Computed values

When Sr2UTe3 (C2/m) is calculated with DFT (PBE), the largest atomic moment is 2.88 μB, the magnetisation is 0.00 T, the size of the spin polarisation at Fermi level is 0.0 % and the lead of parallel spins over the best other order is -6 meV per magnetic atom.
We ran r2SCAN+U on Li7Mn2Sn4O14 (C2) and found that its theoretical least direct gap is 0.77 eV.
We ran HSE06 hybrid DFT on Sr2GeS4 (P2_1) and found that its theoretical band gap is 3.60 eV.
We ran DFT (PBE) on ZrCrSi (P4/nmm) (no spin) and found that its density is 6.03 g/cm³, its cohesive energy is 5.54 eV/atom and its states at Fermi level is 0.98 per eV per atom.
When YFe3 (R-3m) is calculated with r2SCAN meta-GGA, the density is 6.74 g/cm³, the energy above competing phases is 28 meV/atom, the cohesive energy is 4.52 eV/atom and the states at Fermi level is 0.58 per eV per atom.
When Co3TeSe2 (Pmmn) (double counting: fixed, kelvin: 600) is calculated with PBEsol+DMFT at 600 K with a fixed double counting, paramagnetic, the paramagnet's gap by DMFT is 0.0 eV, the mass enhancement by DMFT is 1.7, the electronic heat capacity coefficient γ by DMFT, per formula unit is 33.5 mJ/(mol K²), the paramagnet's largest lasting local moment along one axis by DMFT is 0.6 μB and the largest instantaneous local moment along one axis by DMFT is 1.63 μB.
In the lab, Bi4GeTe7 (P-3m1) shows a band gap of 0.17 eV (layered, alternating Bi2Te3 quintuple and GeBi2Te4 septuple layers, PbBi4Te7 type, single crystal, 23 K, ARPES). We ran HSE06 hybrid DFT on Bi4GeTe7 (P-3m1) and found that its theoretical band gap is 0.75 eV.
When Sc2Ni3Al4Si6 (I4/mmm) is calculated with DFT (PBE), the density is 3.94 g/cm³, the energy above competing phases is 44 meV/atom, the cohesive energy is 4.73 eV/atom and the states at Fermi level is 0.24 per eV per atom.
We ran r2SCAN+rVV10 on Ge2H2O3 (Fd-3m) and found that its volume is 11.9 Å³/atom.
When EuTaCrB6 (Imm2) is calculated with r2SCAN meta-GGA (remark: the magnetic order is undecided), the largest atomic moment is 6.57 μB, the magnetisation is 0.00 T and the size of the spin polarisation at Fermi level is 0.0 %.
When A15 vanadium-gallium is calculated with DFT (PBE), the energy of formation is -0.17 eV/atom.
We ran r2SCAN+U on NaTi2VO6 (C2/m) (remark: the magnetic order is undecided) and found that its net moment is 0.20 μB/atom.
We ran r2SCAN meta-GGA on Fe2Ge2O7 (C2/m) and found that its energy of formation is -1.68 eV/atom.
We ran r2SCAN+U on Cs4CoTiO6 (Amm2) and found that its volume is 23.0 Å³/atom.
We ran r2SCAN meta-GGA on LiSc5S8 (P-1) and found that its energy of formation is -2.14 eV/atom.
When CaLaCrO4 (Aem2) is calculated with r2SCAN meta-GGA, the density is 5.50 g/cm³, the energy above competing phases is 39 meV/atom and the cohesive energy is 6.14 eV/atom.
When LiMn2SbO6 (P312) is calculated with r2SCAN meta-GGA, the energy of formation is -1.93 eV/atom.
Experiment gives Y2NCl3 (C2/m) a volume of 21.86 Å³/atom (diffraction). We ran DFT (PBE) on Y2NCl3 (C2/c) and found that its volume is 22.3 Å³/atom.
We ran r2SCANh on CdAlPS (Pmn2_1) and found that its volume is 22.4 Å³/atom.
We ran DFT (PBE) on LiMnO (I4/mmm) and found that its energy of formation is -1.28 eV/atom.
When LaMoN3 (Pna2_1) is calculated with r2SCAN meta-GGA, the density is 7.01 g/cm³, the energy above competing phases is 8 meV/atom and the cohesive energy is 5.88 eV/atom.
When Sc2Ta2Os2Pt (I4/mmm) is calculated with r2SCAN meta-GGA, the theoretical band gap is 0.00 eV.
We ran r2SCAN meta-GGA on LuTiSn (I4/mmm) (no spin) and found that its density is 8.21 g/cm³, its cohesive energy is 4.60 eV/atom and its states at Fermi level is 1.25 per eV per atom.
When DyMg8 (P-3m1) is calculated with DFT (PBE), the density is 2.74 g/cm³, the energy above competing phases is 22 meV/atom and the states at Fermi level is 0.60 per eV per atom.
When Hg3Au2S4 (I222) is calculated with r2SCAN meta-GGA, the net moment is 0.00 μB/atom.
When gamma-lithium metaborate is calculated with the learned potential PET-MAD, at its own relaxed structure and not DFT's, the volume, as a learned potential alone relaxes it is 7.12 Å³ per atom, the formation energy, as a learned potential alone relaxes it is -2.573 eV per atom and the energy above rivals, as a learned potential alone relaxes it is -24 meV per atom.
We ran r2SCAN meta-GGA on Cs2NiO2 (R-3m) and found that its energy of formation is -1.26 eV/atom.
Experimentally, CdV2O6 (C2/m) has a density of 4280 kg/m³. We ran r2SCAN+rVV10 on CdV2O6 (cadmium metavanadate) (Pm) and found that its density is 4.21 g/cm³, its energy above competing phases is 67 meV/atom and its cohesive energy is 5.42 eV/atom.
We ran r2SCAN+rVV10 on Li3GaI6 (C2/m) and found that its theoretical least direct gap is 2.61 eV.
In experiments on Ag2PSe3 (P212121), the volume is 22.54 Å³/atom (diffraction). We ran r2SCAN+D4 on Ag2PSe3 (silver hexaselenohypodiphosphate) (P-1) and found that its volume is 23.3 Å³/atom.
We ran r2SCAN+rVV10 on NiCr2S4 (P2_1/m) (remark: the magnetic order is undecided) and found that its net moment is 0.00 μB/atom.
We ran r2SCAN meta-GGA on GdLu2ScAl4 (P4/mmm) and found that its energy above competing phases is 35 meV/atom.